At the r2SCAN+rVV10 level, green phase CuTm2BaO5 (remark: in its own antiferromagnetic order; 4f moments left out) shows a net spin moment of 0.00 μB per atom. As measured, NiYC2 (Amm2) has a = 3.573, b = 4.508, c = 6.035 Å (orthorhombic CeNiC2-type, Amm2 setting, powder XRD, on the paper's own axes). According to MS2, orthorhombic NiYC2 [Amm2] has a unit-cell parameter a of 3.598 Å, a b lattice parameter of 4.447 Å and a unit cell dimension c of 6.019 Å.